First-principles data

With r2SCAN, we obtain for trigonal titanium thallium carbide Ti2Tl2C in P-3m1 a density of 9.86 g cm⁻³, a cohesive energy of 4.63 eV/atom and a density of states at the Fermi level of 0.567 per eV per atom.
Calculations on K2O in P4/nmm with r2SCAN yield a volume per atom of 20.8 Å^3/atom. When K2O (Fm-3m) is measured, the volume is 22.22 Å³/atom (diffraction).
With r2SCAN, we obtain for orthorhombic yttrium cobalt silicide YCoSi in Pnma a net spin moment of 0.00 μ_B/atom.
With HSE06, we obtain for Ba2LaSbO6 in C2/m a calculated minimum vertical gap between the valence and conduction bands of 5.83 eV.
Calculations on orthorhombic rubidium sodium tantalum oxide RbNaTa2O6 in Pmm2 with PBEsol yield a density of 7.42 g cm⁻³.
With r²SCAN+rVV10, from the optical spectrum, we obtain for NaTlBi2 in Fm-3m a free-carrier plasma frequency ωp of 6.03 eV.
With r2SCAN, we obtain for orthorhombic CuZn(CN)3 in Ima2 a high-frequency dielectric constant of 2.22, a frequency of the lowest-lying optic mode at the zone centre of 7 1/cm and a frequency of the highest optical mode at the Γ point (LO–TO splitting included) of 2289 1/cm.
Calculations on NiSiS in Pca21 with r2SCAN yield a density of 4.71 g cm⁻³, an energy above the convex hull of competing phases of 176 meV per atom and a cohesive energy of 4.56 eV/atom.
With r2SCAN, we obtain for tetragonal sodium zirconium technetium hydride NaZrTcH6 in P4/nmm a density of 4.26 g cm⁻³, an energy above the convex hull of competing phases of -64 meV per atom and a cohesive energy of 3.43 eV/atom.
With Boltzmann equation in PET-OMat, on a structure that the potential relaxed and DFT didn't, we obtain for orthorhombic neodymium niobium oxide Nd3NbO7 in Cmc21 (temperature: 300) a coherence (tunnelling) conductivity normalised to total κL at 300 K (BTE, MLIP force constants) of 25 %, a Γ_4ph/Γ_total of heat-carrying modes (300 K, BTE, ML potential) of 8 % and a κ-weighted median phonon MFP (MLIP, BTE, 300 K) of 13.4 nm.
Calculations on tetragonal KYNi3As3O in P4/nmm with r²SCAN, from the Fermi surface yield a mean plasma frequency of 4.33 eV.
With r2SCAN, we obtain for orthorhombic sodium magnesium aluminum fluoride NaMgAlF6 in Imma a high-frequency dielectric constant of 1.72, a wavenumber of the softest optical phonon of 58 1/cm, a frequency of the highest optical mode at the Γ point (LO–TO splitting included) of 726 1/cm and an inverse effective dielectric constant (1/ε∞ − 1/ε_0) of 0.394.
Calculations on orthorhombic RbAu intermetallic in Cmcm with the Wannier-Mott model (on r²SCAN's masses and permittivity) yield a Wannier exciton Bohr radius aX of 35.1 Å and an excitonic binding energy EB from the Mott–Wannier model of 0.026 eV.
With an optimally tuned hybrid with spin-orbit coupling, we obtain for monoclinic CsGe2Br5 in Cm a calculated Eg of 2.64 eV.
Calculations on trigonal silver cadmium scandium iodide AgCdScI6 in P312 with HSE06 yield a calculated minimum vertical gap between the valence and conduction bands of 2.59 eV.
With HSE06, we obtain for monoclinic PbGe2Se2S in Cc a calculated minimum vertical gap between the valence and conduction bands of 1.64 eV.
With a learned potential, quasi-harmonic to first order, on a structure that the potential relaxed and DFT didn't, we obtain for hexagonal copper antimonide Cu3Sb in P63/mmc a direction-averaged linear CTE at 300 K (MLIP) of 20.0 ppm/K, a mean Grüneisen constant at 300 K using a machine-learned force field of 2.49, a (∂P/∂T)_V at 300 K from a machine-learned interatomic potential of 6.92 MPa/K, a linear thermal expansion coefficient along the a axis at 300 K from a machine-learning potential of 20.8 ppm/K, a linear thermal expansion coefficient along the b axis at 300 K from a machine-learned potential of 20.8 ppm/K and an axial thermal expansivity (1/c)(dc/dT) at 300 K from an ML potential of 18.4 ppm/K.
With r2SCAN, we obtain for rhombohedral Cs2TlAsO3 in R3m an effective hole mass mh* along the direction of largest mass of 0.53 m_e, a hole DOS mass of 0.48 m_e, an energy separation between the highest and second-highest valence bands at the VBM k-point of 1.59 eV and a minimum splitting between the top two valence bands near the VBM of 1.49 eV.
With an independent-particle absorption spectrum (r²SCAN, shifted to HSE06's gap), we obtain for trigonal AlSnSbO6 in P312 (gap: HSE06, wavelength: 589, thickness: 500) an Abbe number (νd) of 37.3.
Calculations on MgAuAl in F-43m with r2SCAN yield a spectral width of the transparent region above the lowest plasmon frequency of 0.00 eV, a width of the spectral range with hyperbolic behavior of 0.00 eV, a CIELAB chroma of 18, a L* of 94, an a* (redness/greenness) of -5 and a b* of 17.
Calculations on tetragonal YMgPb intermetallic in I4/mmm with linear response in r²SCAN yield an electron-phonon mass enhancement parameter λ at the r2SCAN level of 0.20.
With rev-vdW-DF2, we obtain for rhombohedral cesium tin fluoride CsSnF3 in R3c a density of 4.55 g cm⁻³ and an energy above the convex hull of competing phases of 20 meV per atom.
With r2SCAN, we obtain for monoclinic Ba(BF4)2 in C2/m a volume per atom of 12.6 Å^3/atom. In experiments on it, the volume is 12.61 Å³/atom (200 K, diffraction).
With r²SCAN+rVV10, we obtain for orthorhombic LiGe2N3 in Cmc21 a density of 4.90 g cm⁻³, an energy above the convex hull of competing phases of -136 meV per atom and a cohesive energy of 4.53 eV/atom.
With an optimally tuned hybrid (PBE-based, with a spin-orbit correction), we obtain for α-BiB3O6 in C2 an offset of the lowest direct gap above the band gap, calculated with the optimally tuned hybrid of 0.15 eV.
With r2SCAN, we obtain for tetragonal YPd2Au intermetallic in P4/mmm (wavelength: 633, thickness: 10) a lowest principal plasma energy of 3.30 eV, a reflectivity R(λ = 633 nm) of 55 %, a −ε′/ε″ (633 nm) of 0.00, a L* of 77, an a* (redness/greenness) of 4 and a b* of -2.
With r2SCAN, we obtain for rock salt LaAs a density of 5.96 g cm⁻³ and a cohesive energy of 5.24 eV/atom. Measurements on it find a cohesive energy of 1039 kJ/mol (heats of formation).
Calculations on hexagonal aluminum sulfide AlS in P63/mmc with r²SCAN+rVV10 yield a volume per atom of 21.9 Å^3/atom.
Calculations on hexagonal radium strontium arsenide RaSrAs2 in P-62m (temperature: 300) with Boltzmann equation in PET-MAD, on a structure that the potential relaxed and DFT didn't yield a coherence (tunnelling) conductivity normalised to total κL at 300 K (BTE, MLIP force constants) of 7 %, a Γ_4ph/Γ_total of heat-carrying modes (300 K, BTE, ML potential) of 6 % and a κ-weighted median phonon MFP (MLIP, BTE, 300 K) of 21.3 nm.
With r2SCAN, we obtain for NiAs-type PtPb a bulk resistivity at room temperature of 16.1 μΩ cm.
With r2SCAN, we obtain for orthorhombic Pa3Ni6Ga5 intermetallic in Immm an E_f of -0.45 eV/atom.
With r²SCAN+rVV10, we obtain for monoclinic Cs2GeTeS2 in C2/m a net spin moment of 0.00 μ_B/atom.